Simulation summary

Formula & Space group & Case & experiment & Theory & Remark & Result \\
\hline
hexagonal La3AgSnS7 & P63, no. 173 & - & - & HSE06+D3 & - & calculated band gap 2.91 eV \\
orthorhombic Y$_3$Co$_4$ & Immm & - & - & r2SCAN & - & volume 19.3 Å³/atom \\
double perovskite barium zinc tungstate & - & temperature: 300, mass of: Zn, mass: 24.3 & - & Boltzmann equation in r2SCAN, with Zn's mass set to 24.3 & - & share of the lattice thermal conductivity that is tunnelling between modes at 300 K by the Boltzmann equation in r2SCAN, with one element's mass changed 8.00 %; share of the heat-carrying phonons' scattering that is by four-phonon collisions at 300 K by the Boltzmann equation in r2SCAN, with one element's mass changed 8.0 %; free path beyond which half of the heat is carried at 300 K by the Boltzmann equation in r2SCAN, with one element's mass changed 21.0 nm; lattice thermal conductivity along a at 300 K by the Boltzmann equation in r2SCAN, with one element's mass changed 5.08 W/(m K); lattice thermal conductivity along b at 300 K by the Boltzmann equation in r2SCAN, with one element's mass changed 5.08 W/(m K); lattice thermal conductivity along c at 300 K by the Boltzmann equation in r2SCAN, with one element's mass changed 5.08 W/(m K) \\
orthorhombic Mg$_2$CdS$_3$ & Cmc2$_1$ & temperature: 300 & - & self-consistent phonons (a learned potential corrected by r2SCAN+rVV10, on DFT's structure as the potential relaxed it when warm) & - & lowest static frequency in the superlattice at 300 K by SCPH in a potential corrected to r2SCAN 44 cm⁻¹; static frequency of the softest mode that doubles the cell at 300 K by SCPH in a potential corrected to r2SCAN 45 cm⁻¹; static frequency of the lowest optical mode at Γ at 300 K by SCPH in a potential corrected to r2SCAN 57 cm⁻¹; anharmonicity σ at 300 K by SCPH in a potential corrected to r2SCAN+rVV10 0.237; volume at 300 K by SCPH in a potential corrected to r2SCAN 23.45 Å³ per atom; vibrational free energy at 300 K by SCPH in a potential corrected to r2SCAN -2.6 meV per atom \\
Ba3Te2O9 & P63/mmc & - & - & DD-r2SCANH with spin-orbit coupling & - & calculated band gap 5.96 eV \\
cubic CuInAl$_4$S$_8$ & F-43m & - & - & r2SCAN & - & volume 18.4 Å³/atom \\
orthorhombic Al$_2$VO$_5$ & Pnnm & - & - & r2SCAN & - & formation energy -2.97 eV/atom \\
rhombohedral ZnGaAsTe & R3m & - & - & Boltzmann equation in r2SCAN+rVV10 & - & share of the lattice thermal conductivity that is tunnelling between modes at 300 K by the Boltzmann equation in r2SCAN 0.39 %; ratio of the best direction's lattice thermal conductivity to the worst's at 300 K by the Boltzmann equation in r2SCAN 1.23; lattice thermal conductivity in its worst direction at 300 K by the Boltzmann equation in r2SCAN 14.62 W/(m K); mean width of the phonons, as a share of their frequency, at 300 K by the Boltzmann equation in r2SCAN 0.81 %; mean lattice thermal conductivity in r2SCAN with dispersion forces at 300 K 16.89 W/(m K) \\
tetragonal PrY$_3$Zn$_2$ & P4/mmm & - & - & the free ion's multiplets & - & free f ion's effective moment at 300 K 3.6 μB \\
monoclinic SrGeSe$_2$ & P2$_1$/c & temperature: 600, bands: hse06, carriers: electrons, doping: 19 & - & perturbation theory (r2SCAN) & - & electronic permittivity, as AMSET was given it 7.2 \\
ScMgGa2 & P4/mmm & - & - & r2SCAN, harmonic & - & highest phonon at Γ without the LO shift by r2SCAN 305 cm⁻¹; most imaginary phonon (negative, or 0 if there is none) by r2SCAN -32 cm⁻¹; lowest optical phonon at Γ (negative if imaginary) by r2SCAN 110 cm⁻¹; top of the phonon spectrum by r2SCAN 310 cm⁻¹; lowest phonon among the waves that double the cell (negative if imaginary) by r2SCAN -32 cm⁻¹ \\
defect chalcopyrite manganese gallium selenide & - & - & - & r2SCAN & - & density 4.81 g/cm³; energy above competing phases -16 meV/atom; cohesive energy 3.51 eV/atom \\
tetragonal Pd$_5$GeSb & P4/mmm & (102)-oriented surface & - & r2SCAN & - & surface energy 1.28 J/m2 \\
orthorhombic RaY2NiO5 & Immm, no. 71 & - & - & HSE06 & - & free path beyond which half of the heat is carried at 300 K by the Boltzmann equation in HSE06 8.9 nm; share of the heat-carrying phonons' scattering that is by four-phonon collisions at 300 K by the Boltzmann equation in HSE06 9.0 % \\
monoclinic Gd$_2$MoO$_6$ & - & - & - & HSE06 & without scattering by spins & lattice thermal conductivity along a at 300 K by the Boltzmann equation in HSE06 2.08 W/(m K); lattice thermal conductivity along b at 300 K by the Boltzmann equation in HSE06 2.00 W/(m K); lattice thermal conductivity along c at 300 K by the Boltzmann equation in HSE06 2.66 W/(m K); mean lattice thermal conductivity with one isotope of each element at 300 K by the Boltzmann equation in HSE06 2.26 W/(m K); lattice thermal conductivity in its best direction at 300 K by the Boltzmann equation in HSE06 2.69 W/(m K) \\
Sc2SBr2 & R-3m & - & - & rev-vdW-DF2 & - & formation energy -1.85 eV/atom \\
rhombohedral Sn$_2$Te$_3$ & R-3m & - & - & r2SCAN+rVV10 & without scattering by electrons; metallic, and in good metals electrons carry most of the heat; the lattice part leaves out scattering by electrons, so may be too high & lattice thermal conductivity along a at 300 K by the Boltzmann equation in r2SCAN 2.29 W/(m K); lattice thermal conductivity along b at 300 K by the Boltzmann equation in r2SCAN 2.29 W/(m K); lattice thermal conductivity along c at 300 K by the Boltzmann equation in r2SCAN 0.77 W/(m K); mean lattice thermal conductivity with one isotope of each element at 300 K by the Boltzmann equation in r2SCAN 1.81 W/(m K); lattice thermal conductivity in its best direction at 300 K by the Boltzmann equation in r2SCAN 2.29 W/(m K) \\
SrLaMnSbO6 & Pc & (11-3) surface & - & r2SCAN & - & surface energy 0.95 J/m2 \\
Fe2Ga3 & P-3m1 & - & - & r2SCAN & - & bulk modulus 108 GPa \\
orthorhombic distrontium silicide & - & - & volume = 33.35 Å³/atom (diffraction) & r2SCAN & - & volume 33.4 Å³/atom \\
monoclinic aluminum niobate & - & temperature: 300 & thermal conductivity = 2 W/(m K) (polycrystal, 90.6% dense, 298 K, laser flash with DSC heat capacity) & HSE06 & - & lattice thermal conductivity in its best direction at 300 K by the Boltzmann equation in HSE06 21.73 W/(m K); mean lattice thermal conductivity with one isotope of each element at 300 K by the Boltzmann equation in HSE06 17.40 W/(m K); share of the heat-carrying phonons' scattering that is by four-phonon collisions at 300 K by the Boltzmann equation in HSE06 3.1 %; free path beyond which half of the heat is carried at 300 K by the Boltzmann equation in HSE06 75.2 nm; lattice thermal conductivity along a at 300 K by the Boltzmann equation in HSE06 15.08 W/(m K); lattice thermal conductivity along b at 300 K by the Boltzmann equation in HSE06 21.73 W/(m K) \\
tetragonal Zn$_2$SiS$_4$ & I-42m & temperature: 300 & - & PBEsol & - & lattice thermal conductivity in its best direction at 300 K by the Boltzmann equation in PBEsol 14.56 W/(m K); mean lattice thermal conductivity with one isotope of each element at 300 K by the Boltzmann equation in PBEsol 12.52 W/(m K); share of the heat-carrying phonons' scattering that is by four-phonon collisions at 300 K by the Boltzmann equation in PBEsol 10.6 %; free path beyond which half of the heat is carried at 300 K by the Boltzmann equation in PBEsol 151.0 nm; lattice thermal conductivity along a at 300 K by the Boltzmann equation in PBEsol 10.83 W/(m K); lattice thermal conductivity along b at 300 K by the Boltzmann equation in PBEsol 10.83 W/(m K) \\
monoclinic BaCu$_3$As$_2$ & C2/m & (001)-oriented surface & - & r2SCAN & - & surface energy 0.69 J/m2 \\
cubic La$_3$TiO & Pm-3m & - & - & PBEsol & - & largest atomic moment 1.12 μB; magnetisation 0.00 T; size of the spin polarisation at Fermi level 0.00 %; lead of parallel spins over the best other order -17 meV per magnetic atom \\